DFT results

When Ca2LaFeO6 (Fm-3m) is calculated with r2SCANh (remark: not the ground state), the largest spin moment on one atom is 2.804 μB.
When Ca2LaRuO6 (P-1) is calculated with DFT-HSE06 (remark: not the ground state), the largest spin moment on one atom is 1.892 μB.
When VPb2I6 (C2/m) (using the VSn2I6 cell parameters) is calculated with N12, the largest spin moment on one atom is 2.594 μB.
When Dy4Pt4BiSb3 (P-43m) is calculated with PBEsol+U+SOC, the largest spin moment on one atom is 4.896 μB and the largest orbital moment on one atom, in size is 2.833 μB.
When Fr2MoCuI6 (Fm-3m) (external pressure of 1.5 GPa) is calculated with PBE0 (remark: not the ground state), the largest spin moment on one atom is 2.563 μB.
We ran DFT-PBEsol on NiZrF6 (Fm-3m) ((001)-plane biaxial strain: +0.75%) and found that its largest spin moment on one atom is 1.714 μB, its energy relative to the unstrained cell is 1.291 meV/atom and its mean in-plane stress, positive in tension is 1.702 GPa.
We ran DFT (LDA) on CaZrCo2 (P4/mmm) and found that its largest spin moment on one atom is 0.000 μB.
When lanthanum orthoferrite (Imma) is calculated with HISS, the largest spin moment on one atom is 4.244 μB. Measurements on LaFeO3 (Pnma) find an ordered moment of 4.65 μB (for Fe, 43 K, neutron powder diffraction).